Calculated properties

r2SCAN+rVV10 run on CsAl3Sb2Te2 (P4_2/mmc) finished: mean atomic volume = 32.8 Å3/atom
DFT-PBEsol run on Sr3NiCu2 (Cmcm) finished: mean atomic volume = 26.1 Å3/atom
DFT (r2SCAN) run on BaAlGe (P-6m2) finished: mean atomic volume = 28.5 Å3/atom
DFT (r2SCAN) run on B1 zirconium carbide finished: mean atomic volume = 13.1 Å3/atom; vs expt.: volume = 12.98 Å³/atom (298 K, diffraction)
DFT-PBEsol run on Nb9Sn4C6 (R-3m) finished: mean atomic volume = 14.4 Å3/atom
r2SCAN+rVV10 run on RbLi11TaSb3S16 (P-1) finished: mean atomic volume = 23.0 Å3/atom
DFT (r2SCAN) run on NaCaPd6 (P4/mmm) finished: mean atomic volume = 16.4 Å3/atom
DFT (r2SCAN) run on HfSb (Cmcm) finished: mean atomic volume = 23.7 Å3/atom
HSE06+D3 run on RbKLiAlAs2 (Pbcm) finished: mean atomic volume = 23.8 Å3/atom
DFT (r2SCAN) run on Au3Ti8N6 (R3m) finished: mean atomic volume = 11.8 Å3/atom
DFT (r2SCAN) run on ThMg34B70 (P6/m) finished: mean atomic volume = 9.7 Å3/atom
DFT (r2SCAN) run on Li13Ag3Co16C64O64 (R3m) finished: mean atomic volume = 17.3 Å3/atom